Computed values

compound & symmetry & case & measured & functional & remark & theoretical band gap [eV] \\
\hline
MnInNO & Pmc2₁, #26 & - & - & HSE06 & not the ground state & 0.00 \\
ordered Si₀.₅Ge₀.₅SSe & P1, #1 & - & - & HSE06 & - & 2.95 \\
magnesium gallium selenide (MgGa₂Se₄) & P-42m, #111 & - & MgGa2Se4 (defect chalcopyrite-like, tetragonal, I-4): band gap 2.96 eV (powder, 300 K, UV-Vis-NIR diffuse reflectance) & PBEsol+SOC & - & 1.14 \\
Sc2SnSb & R-3m & - & - & HSE06 & - & 0.00 \\
CaZn₃SeTe₃ & R3m, #160 & +1.6% biaxial strain in the (0001) plane & - & LDA & - & 1.29 \\
ordered Mg₀.₂₅Cd₀.₇₅S₀.₅Te₀.₅ & Cm, #8 & - & - & HSE06 & - & 1.72 \\
PtTeClF & P-1, #2 & - & - & HISS & - & 2.58 \\
trivanadium silicide (V₃Si) & Pm-3m, #221 & - & V3Si (phase not stated): band gap 0 eV (a metal, no gap) & MS-B86bl & - & 0.00 \\
Nb₃Mo₂Rh & P4/mmm, #123 & - & - & rSCAN & - & 0.00 \\
Hf2B3C & Imm2 & - & - & r²SCAN-L & - & 0.00 \\
indium orthoniobate (InNbO₄) & P2/c, #13 & - & - & PBEsol & - & 3.23 \\
Co2AlGe2 & P-3m1 & +1% biaxial strain in the (0001) plane & - & HSE06 & - & 0.00 \\
ordered In₀.₅Ga₀.₂₅Al₀.₂₅Se & C2, #5 & - & - & HSE06 & - & 1.90 \\
KI₂ & P-1, #2 & - & - & PBEsol & - & 1.78 \\
Ag₄ZnCuAl₂ & Cmmm, #65 & on the lattice of Pd4ZnCuAl2 & - & LDA & - & 0.00 \\
AgAl4 & R-3m & -2% uniaxial strain along [11-20] & - & HSEsol & - & 0.00 \\